{"compound": "Mg2Ti2Ir2InAl", "space_group": "P-4m2, tetragonal", "system": "(001) plane strained biaxially by +1%, remaining dimensions unchanged", "method": "HSEsol", "calculated minimum direct band gap [eV]": 1.511, "median optical excitation energy [eV]": 3.164}
{"compound": "intermetallic Ca3Au2AgTl3", "space_group": "P-62m, hexagonal", "method": "LDA", "remark": "doubtful", "density of states N(E) averaged over approximately E_F ± 0.2 eV [states/eV per atom]": 0.559}
{"compound": "intermetallic Fe4Ni5Pt", "space_group": "Amm2, orthorhombic", "method": "EAM (force field)", "V/N [Å³/atom]": 11.4}
{"compound": "R-Nb2O5", "space_group": "C2/m", "system": "-2% biaxial strain in the (010) plane", "method": "HSE06", "calculated energy band gap [eV]": 3.60, "experimental value": "Nb2O5 (phase not stated): band gap 3.4 eV (n-type)"}
{"compound": "lead lanthanum tantalum oxide Pb2LaTaO6", "space_group": "R-3, rhombohedral", "method": "SevenNet-l3i5 (machine-learned potential)", "incompressibility [GPa]": 89}
{"compound": "intermetallic CoIn8", "space_group": "P-62m, hexagonal", "method": "LDA", "density of states N(E) averaged over approximately E_F ± 0.2 eV [states/eV per atom]": 0.486}
{"compound": "SbFeO3", "space_group": "R3c, rhombohedral", "method": "PBEsol", "remark": "not the ground state", "ρ [g/cc]": 5.989, "average nearest-neighbor distance [angstrom]": 1.958, "unit-cell parameter a [angstrom]": 5.569, "lattice constant c [angstrom]": 13.98, "average of the 6 shortest interatomic distances from the Sb site [angstrom]": 2.340}
{"compound": "BiSbOSe2", "space_group": "Cmc2_1, orthorhombic", "system": "fixed BiSbOS2 cell", "method": "r2SCAN", "average nearest-neighbor distance [angstrom]": 2.439, "mean first-shell distance ⟨R⟩ for the Se site [angstrom]": 2.975}
{"compound": "sodium gold titanium telluride NaAu3TiTe4", "space_group": "P-43m, cubic", "method": "LDA", "calculated energy band gap [eV]": 0.48}
{"compound": "sodium manganese bismuth oxide Na3Mn2BiO6", "space_group": "C2/m, monoclinic", "system": "at p = 15 GPa", "method": "PBEsol+U", "maximum local spin moment [μ_B]": 3.604}
{"compound": "NbSi2C3", "space_group": "P3m1", "method": "SevenNet-0 (machine-learned potential)", "Hill-averaged shear modulus G_H [GPa]": 73.76, "Hill Young's modulus E_H [GPa]": 197.7, "elastic modulus C11 [GPa]": 326.9, "elastic modulus C12 [GPa]": 139.3, "elastic modulus C13 [GPa]": 134.8, "elastic modulus C33 [GPa]": 392.8}
{"compound": "ilmenite-type MgGeO3", "space_group": "R-3, rhombohedral", "system": "-1% [1-100] uniaxial strain", "method": "HSE06", "calculated energy band gap [eV]": 6.05, "experimental value": "unstrained MgGeO3 (Pbca): optical gap 5.68 eV (polycrystal, 295 K, diffuse reflectance)"}
{"compound": "yttrium osmium oxide Y6OsO12", "space_group": "R-3, rhombohedral", "method": "MACE-MPA-0 (machine-learned potential)", "V/N [Å³/atom]": 13.9}
{"compound": "InGaAl2N3P", "space_group": "Ima2", "method": "PBEsol", "enthalpy of formation [eV per atom]": -0.54}
{"compound": "intermetallic NbNi", "space_group": "P4/mmm, tetragonal", "method": "PBEsol", "density of states N(E) averaged over approximately E_F ± 0.2 eV [states/eV per atom]": 0.918, "Fermi-surface average of v_F [10⁵ m/s]": 4.376}
{"compound": "InGa2Al2P5", "space_group": "C222", "method": "HSE06", "calculated energy band gap [eV]": 2.25}
{"compound": "intermetallic WCo2Zn", "space_group": "P4/mmm, tetragonal", "system": "-2.4% equibiaxial strain in (001)", "method": "LDA", "V/N [Å³/atom]": 11.5}
{"compound": "strontium iron copper oxide Sr3Fe2CuO8", "space_group": "Pmmm, orthorhombic", "method": "r2SCAN", "unit-cell parameter a [angstrom]": 3.761, "lattice constant b [angstrom]": 3.875, "lattice constant c [angstrom]": 11.55, "ρ [g/cc]": 5.582, "average nearest-neighbor distance [angstrom]": 2.063}
{"compound": "Cr2Mn3Al", "space_group": "P4/mmm", "method": "WC", "density of states N(E) averaged over approximately E_F ± 0.2 eV [states/eV per atom]": 0.698}
{"compound": "intermetallic Ni5Cu2Au2", "space_group": "Immm, orthorhombic", "method": "BEEF-vdW", "density of states N(E) averaged over approximately E_F ± 0.2 eV [states/eV per atom]": 1.271, "spin polarisation of the electronic states near the Fermi level [%]": -61.81, "maximum local spin moment [μ_B]": 0.375}
{"compound": "V6CSe2", "space_group": "C2/m, monoclinic", "method": "r2SCAN", "density of states N(E) averaged over approximately E_F ± 0.2 eV [states/eV per atom]": 0.751}
{"compound": "TaTiNbMo3", "space_group": "P21/m", "method": "LDA", "density of states N(E) averaged over approximately E_F ± 0.4 eV [states/eV per atom]": 0.970}
{"compound": "Al3P2As", "space_group": "Immm, orthorhombic", "method": "PBEsol", "density of states N(E) averaged over approximately E_F ± 0.2 eV [states/eV per atom]": 0.335}
{"compound": "GaYB6N8", "space_group": "Pmm2, orthorhombic", "system": "at p = 1 GPa", "method": "r2SCAN+rVV10", "calculated energy band gap [eV]": 0.00}